cubic lanthanum aluminate (Pm-3m) / MACE-MPA-0 (machine-learned potential) / cell volume per atom 11.1 Å3/atom [experimental value: volume = 11.11 Å³/atom (diffraction)]
RbKH2S2O6 (P1), 1 + 1 superlattice / PBEsol / cell volume per atom 14.2 Å3/atom
ZrHfN2 (P63/mmc) / PBEsol / cell volume per atom 11.6 Å3/atom
Ta2Mo3W3 (Pmmn), 2 + 2 superlattice / HSE06 / cell volume per atom 16.1 Å3/atom
HfGe (Pnma) / HSE06 / cell volume per atom 18.2 Å3/atom
Cu2V5Ta5 (Pmmm), (1,1) superlattice / PET-OMAD-S (machine-learned potential) / cell volume per atom 14.9 Å3/atom
Nb5RuSi2 (P-4m2) / PBEsol / cell volume per atom 15.6 Å3/atom
TiVMo2Se4Te4 (P3m1), 1 + 1 superlattice / r²SCAN+rVV10 / cell volume per atom 23.6 Å3/atom
Os4YLa (F-43m), (1,1) superlattice / r2SCAN / cell volume per atom 18.6 Å3/atom
AlScAg2O4 (P2/m), (3,3) superlattice / r2SCAN / cell volume per atom 12.3 Å3/atom
CaMgSn2O6 (Amm2), 1 + 1 superlattice / rigid-ion Morse (force field) / cell volume per atom 11.6 Å3/atom
InTi6Hf (P-6m2) / PBEsol / cell volume per atom 17.8 Å3/atom
PtPdSr6Ba4 (Pmmm), (1,1) superlattice / PBEsol / cell volume per atom 47.3 Å3/atom
CuBSeS (I212121), (1,1) superlattice / PBEsol / cell volume per atom 15.1 Å3/atom
Co2Ni3Pt3Al4 (Pm), 1 + 1 superlattice / EAM (force field) (remark: doubtful: it relaxed to a cell whose proportions differ from the given one's by over 8%) / cell volume per atom 13.5 Å3/atom
La2SeSF2 (P4mm), (1,1) superlattice / r2SCAN / cell volume per atom 19.8 Å3/atom
W2TiTa (P4/mmm), (1,1) superlattice / PBEsol / cell volume per atom 16.1 Å3/atom
SnHfTe4 (P3m1), (2,2) superlattice / MACE-MPA-0 (machine-learned potential) (remark: doubtful: it relaxed to a cell whose proportions differ from the given one's by over 8%) / cell volume per atom 34.7 Å3/atom
GaFeCo2 (Fm-3m) / LDA / cell volume per atom 10.8 Å3/atom [experimental value: volume = 11.80 Å³/atom (diffraction)]
GaAlCo2Ir2FeHf (P-4m2), (1,1) superlattice / r2SCAN / cell volume per atom 13.8 Å3/atom
Al2Ga2PAs3 (Pmm2) / GFN1-xTB (tight binding) / cell volume per atom 22.5 Å3/atom
NbHfSe2Te2 (P3m1) / rVV10 / cell volume per atom 26.8 Å3/atom
Pt2FeCr (Pmm2) / MACE-MPA-0 (machine-learned potential) (remark: not the ground state) / cell volume per atom 14.1 Å3/atom
Mn (Im-3m) / PBEsol / cell volume per atom 10.4 Å3/atom [experimental value: Mn (I-43m): volume = 12.21 Å³/atom (298 K, diffraction)]
Cu3Co (I4/mmm) / r2SCAN / cell volume per atom 11.5 Å3/atom
C54 titanium digermanide (Fddd) / r2SCAN / cell volume per atom 15.8 Å3/atom [experimental value: volume = 15.97 Å³/atom (diffraction)]
CuInK2Cl6 (Fm-3m) / r2SCAN / cell volume per atom 25.2 Å3/atom
Ir2Ti (C2/m) / HSE06 / cell volume per atom 14.4 Å3/atom
Au2Ti3Hf3 (Pmmm), (1,1) superlattice / PET-OMat-S (machine-learned potential) / cell volume per atom 19.1 Å3/atom
Mo2Ta2Nb3 (R-3m) / PET-OMat-S (machine-learned potential) / cell volume per atom 17.5 Å3/atom
wurtzite-derived zinc antimony nitride / HSE06 / cell volume per atom 13.0 Å3/atom
CoFeZr4 (I422) / PBEsol / cell volume per atom 17.9 Å3/atom